Task: estimate the PET-OMat-S (machine-learned potential) result for a neutral P vacancy (site 3 of 5) in Ga6NP5 (space group P3m1) (48-atom cell, from the pure elements).
Answer: formation energy 2.7 eV

Task: estimate the DFT-HSE06 result for a (110)-oriented surface of AlCoY2 (space group P4/mmm) (9.6 Å film).
Answer: calculated electronic band gap 0.0 eV

Q: What does DFT-r2SCAN give for HfZrMoO6 (space group Cm)?
A: The reflectance at 589 nm is 17.13 %, the refractive index at 589 nm is 2.407, the absorption index k at 589 nm is 0.107, the refractive index at 193 nm is 2.437 and the absorption index k at 193 nm is 0.898.

Task: estimate the DFT-r2SCAN result for the (100) surface of LaCuCoP2 (space group I-4m2) (5.9 Å film) (remark: doubtful).
Answer: E_surf 1.3 J/m2

Q: What does HSE12 give for a (010)-oriented surface of CsCNSe (space group Pnma) (12.7 Å film)?
A: The ionization potential is 5.9 eV.

Task: estimate the DFT-PBEsol result for a neutral Cr-on-Mn antisite in GaCr3Mn2S8 (space group R-3m) (28-atom cell).
Answer: total spin moment per cell 1 μB and largest single-site spin moment (m_max) 3.860 μB

Q: What does PBEsol+DMFT give for a neutral Co-on-Ir antisite in Ir2CoAl3 (space group P4/mmm) (24-atom cell)?
A: The largest persistent d-electron local moment in the paramagnet is 0.276 μB and the largest instantaneous d-shell magnetic moment is 1.367 μB.

Q: What does DFT-PBEsol give for a (001) surface slab of Ag2Au5Pd2 (about 8 Å thick (on the ordered crystal's own axes), with Hg for the outermost Au)?
A: The D(E) averaged from about 0.2 eV below to about 0.2 eV above E_F is 0.311 states/eV per atom.

Q: What does DFT-PBEsol give for Mn replacing Sb in famatinite (Cu3SbS4) (1 in 4)?
A: The energy of substitution is -0.9 eV.

Task: estimate the DFT-PBEsol result for a neutral Cl vacancy in Cs2BrClF2 (space group I4mm) (30-atom cell, from the pure elements).
Answer: formation energy 1.4 eV

Task: estimate the mBEEF result for La2Al4SnSi3 (space group Amm2).
Answer: atomic volume 20 Å³/atom

Q: What does PET-OMat-S (machine-learned potential) give for Cr2Sr3O8 (space group C2)?
A: The atomic volume is 14 Å³/atom.
Experiment gives Cr2Sr3O8 (R-3m) a volume of 13.89 Å³/atom (diffraction).